1. tetragonal Fe₆CoPdNi₂ (P4mm): PET-OMat-S (machine-learned potential) volume 12.0 Å3/atom
2. trigonal NiAl (nickel monoaluminide) (P3̄m1): rev-vdW-DF2 volume 12.9 Å3/atom [experiment: NiAl (Pm-3m): volume = 11.96 Å³/atom (diffraction)]
3. SnPb3Se2Te2 (Pm): LDA volume 30.3 Å3/atom
4. orthorhombic CoNi₂Si₆ (Immm): PBE volume 13.1 Å3/atom
5. wurtzite aluminum monophosphide, +2% strain applied along the [112̄0] axis: PBE volume 21.1 Å3/atom
6. tetragonal Ag₂PdBr₄ (P4/mmm): PBE volume 27.7 Å3/atom
7. hexagonal ordered Mg₀.₅Zn₀.₅Se (P6₃mc): LDA volume 23.5 Å3/atom
8. WC-type NbN (P-6m2): PBE volume 10.9 Å3/atom [experiment: volume = 10.44 Å³/atom (diffraction)]
9. monoclinic Sr₃BiNiO₆ (C2/c): PBE+U volume 15.8 Å3/atom
10. trigonal TaMo₃N₄ (P3̄m1): PET-OMat-S (machine-learned potential) volume 10.3 Å3/atom
11. γ-nickel: LDA volume 10.1 Å3/atom [experiment: volume = 10.94 Å³/atom (293 K, diffraction)]
12. monoclinic ZrTi₂O₆ (C2), -0.75% equibiaxial strain in (100): PBEsol volume 20.7 Å3/atom